KBr (Fm-3m), on the lattice of KI by B3PW91 → theoretical bandgap energy 5.47 eV [lab value: unstrained KBr (NaCl structure, Fm-3m): band gap 7.5 eV (approximate value)]
Sb2SSeTe (R3m), +1.5% biaxial strain in the (0001) plane, other dimensions held by B3LYP (remark: doubtful: the step to a band edge, which was taken from another method's bands, may not hold here) → theoretical bandgap energy 1.09 eV
HfZrN2O (Cm), +4.5% biaxial strain in the (010) plane by mBJ → theoretical bandgap energy 2.50 eV
Nb2VRe (P2/m) by BLYP → theoretical bandgap energy 0.00 eV
W3MoSe4Te4 (Pmm2), +3% biaxial strain in the (010) plane by PBE+D3(BJ) → theoretical bandgap energy 0.53 eV
cubic perovskite PbSnO3, at 8 GPa by HSE06@PBE → theoretical bandgap energy 3.62 eV [lab value: PbSnO3 (Fd-3m) at ambient pressure: band gap 2.8 eV (powder, UV-vis diffuse reflectance)]
Ta4WN5 (P-6m2), -1% uniaxial strain along [0001] by GGA-PBEsol → theoretical bandgap energy 0.00 eV
Pb3SnS4 (P4/mmm), +1.6% biaxial strain in the (110) plane by PBE0 → theoretical bandgap energy 0.34 eV